First-principles data

Within DFT-PBEsol, the rock-salt tin selenide(001) surface (9.0 Å thin film) is found to have an ionization energy of 4.12 eV. Experimentally, SnSe (orthorhombic (GeS-type, Pnma)) has an ionisation energy of 4.92 eV ((100) face, XPS secondary cut-off). the ordered In0.5Ga0.5Sb(11-20) surface in P3m1 (9.1 Å thin film) was studied in DFT-r2SCAN, where its ionization energy equals 4.97 eV. the β-silicon nitride(0001) surface (7.3 Å thin film) was studied in HSE06@PBE, where its ionization energy equals 6.67 eV. the In3GaP2As2(010) surface in Cm (6.2 Å thin film) was studied in DFT-PBE, where its ionization energy equals 5.14 eV. Within DFT-r2SCAN, the wurtzite aluminum antimonide(11-20) surface (10.9 Å thin film) is found to have an ionization energy of 5.21 eV. Experiment gives AlSb (phase not stated) an ionisation energy of 5.22 eV (photothreshold). A free-standing 2D crystal of gallium(II) sulfide in P-6m2 (2-layer stack) was studied in HSE06@PBE, where its ionization energy equals 6.46 eV. Measurements on GaS (P63/mmc) find an ionisation energy of 6.5 eV (ultraviolet photoemission in ultrahigh vacuum). Within DFT-PBEsol, the In3Ga2As4Sb(100) surface in Imm2 (4.2 Å thin film) is found to have an ionization energy of 4.92 eV. the GeSi2C2Sn(010) surface in Cm (6.9 Å thin film) was studied in DFT-PBEsol, where its ionization energy equals 4.81 eV. Within PBE+D3(BJ), a free-standing 2D crystal of ZrSSe in R3m (layer number N = 1) (remark: doubtful) is found to have an ionization energy of 6.56 eV. Within DFT-HSE06, a free-standing 2D crystal of HfSTe is found to have an ionization energy of 4.85 eV. A free-standing 2D crystal of MoSeTe in P6_3mc (layer number N = 1) was studied in rSCAN (remark: doubtful), where its ionization energy equals 4.93 eV. Within HSE06@PBE, the ordered AlP0.5As0.5(11-20) surface in P3m1 (7.9 Å thin film) is found to have an ionization energy of 6.08 eV. Within DFT-PBE, the Al2CTe(11-20) surface in R3m (5.4 Å thin film) is found to have an ionization energy of 4.36 eV. Within r²SCAN+D3(BJ), a free-standing 2D crystal of CdZnCl2Br2 in Cm (layer number N = 1) is found to have an ionization energy of 7.57 eV. Within DFT-r2SCAN, the (001) surface of CsI in Fm-3m (11.4 Å film) is found to have an ionization energy of 5.69 eV. Experimentally, CsI (Pm-3m) has an ionisation energy of 6.45 eV (photoelectric threshold). Within DFT-PBEsol, the GaAlNP(11-20) surface in P3m1 (5.2 Å thin film) is found to have an ionization energy of 5.38 eV. Within DFT-PBE, the ordered Si0.5Ge0.5(11-20) surface in R-3m (7.9 Å thick hydrogen-passivated film) is found to have an ionization energy of 4.62 eV. Within DFT-PBEsol, a (110) film of GaSb (about 9 Å thick, with As for the outermost Sb) is found to have an ionization energy of 4.73 eV. Within DFT-HSE06, the ordered Cd0.5Hg0.5Te(110) surface in Pmc2_1 (11.9 Å thin film) is found to have an ionization energy of 5.55 eV. Within DFT-PBEsol, the chalcopyrite silver indium telluride(110) surface (9.1 Å thin film) is found to have an ionization energy of 5.14 eV. Within r²SCAN+D3(BJ), a sheet of InTe in R3m (3 layers) (remark: doubtful) is found to have an ionization energy of 5.10 eV. the rh-indium oxide(0001) surface (4.9 Å thin film) was studied in HSE06@PBE, where its ionization energy equals 6.78 eV. As measured, In2O3 (Ia-3) has an ionisation energy of 8.15 eV. The (11-20) surface of GaAlN2 in P3m1 (6.3 Å film) was studied in DFT-r2SCAN, where its ionization energy equals 6.02 eV. Within rev-vdW-DF2, a free-standing 2D crystal of WMoSe2Te2 in Pm (2-layer stack) (remark: doubtful) is found to have an ionization energy of 5.13 eV. A free-standing 2D crystal of stibnite antimony trisulfide in Pnma (layer number N = 1) was studied in HSE06@PBE, where its ionization energy equals 5.82 eV. A free-standing 2D crystal of ordered AlSe0.5S0.5 in R3m (layer number N = 1) was studied in PBE+D3(BJ), where its ionization energy equals 6.01 eV. Within HSE06@PBE, the lithium zinc nitride(110) surface in F-43m (10.4 Å thin film) is found to have an ionization energy of 4.66 eV. Within HSE06@PBE, the 6H-zinc sulfide(10-10) surface (11.1 Å thin film) is found to have an ionization energy of 5.91 eV. As measured, ZnS (phase not stated) has an ionisation energy of 7.5 eV. Within DFT-HSE06, a free-standing 2D crystal of BiSbSeTe2 in P2/m (2-layer stack) is found to have an ionization energy of 5.27 eV. A free-standing 2D crystal of ordered GaSe0.5S0.5 was studied in DFT-HSE06 (remark: doubtful), where its ionization energy equals 6.72 eV. the NaZnAs(100) surface in P4/nmm (10.3 Å thin film) was studied in HSE06@PBE, where its ionization energy equals 4.10 eV. Within DFT-PBEsol, the rhombohedral cadmium metastannate(11-20) surface (5.5 Å thin film) is found to have an ionization energy of 6.72 eV.